crystal & symmetry & case & measured & method & remark & result \\
\hline
TiNb4N5 & C2/m & external pressure of 3 GPa & - & PBEsol & - & density of states within about 0.2 eV of the Fermi level 0.409 states/eV per atom \\
Fe3Ir2PdNi6 & Pmm2 & +2.4% biaxial strain in the (001) plane & - & r2SCAN & - & net moment 1.26 μB per atom \\
L10 NbIr & - & - & - & r2SCAN & - & reflectance at 589 nm 54.88 %; extinction coefficient at 589 nm 3.021; refractive index at 193 nm 1.329; extinction coefficient at 193 nm 2.834 \\
Ru2Cu7Al3 & I-4m2 & (001) plane strained biaxially by +1% & - & PET-OMat-S (machine-learned potential) & - & volume 12.8 Å³ per atom \\
Al2SnS & I-42d & - & - & PBEsol & - & elastic constant C13 43.48 GPa; elastic constant C33 81.06 GPa; elastic constant C44 33.12 GPa; Poisson's ratio (Hill average) 0.305; longitudinal speed of sound in a polycrystal 5.056 km/s; transverse speed of sound in a polycrystal 2.677 km/s \\
carbon diselenide & Pnma & - & - & HSE06+D3 & - & volume 33.4 Å³ per atom \\
Cs2AuBi & Cmcm & - & - & r2SCAN & - & calculated smallest direct gap 1.143 eV \\
Ti2SiMoC4 & P3m1 & -3% biaxial strain in the (0001) plane, other dimensions held & - & HSE06 & - & calculated band gap 0.00 eV \\
FeCo3Zn4 & P4/mmm & -3% biaxial strain in the (001) plane & - & r2SCAN & doubtful: the run may have ended in a false, metastable or unconverged electronic or spin state & volume 12.3 Å³ per atom \\
ordered Zn0.5Cd0.5Se & R3m & - & Zn0.5Cd0.5Se (alloy, F-43m): band gap 2.1 eV (experimental value quoted from Adachi's 2009 compilation) & PBEsol & - & calculated band gap 0.60 eV \\
Nb3Mn5Co3Zn & P3m1 & - & - & PBEsol & - & density of states within about 0.4 eV of the Fermi level 1.172 states/eV per atom; spin polarisation near the Fermi level -3.37 %; shear modulus (Hill average) 100.1 GPa; Young's modulus (Hill average) 264.3 GPa; elastic constant C11 395.1 GPa; elastic constant C12 171.6 GPa \\
LuNiC2 & P4/nmm & - & - & PET-OMat-S (machine-learned potential) & - & energy of formation -0.32 eV per atom \\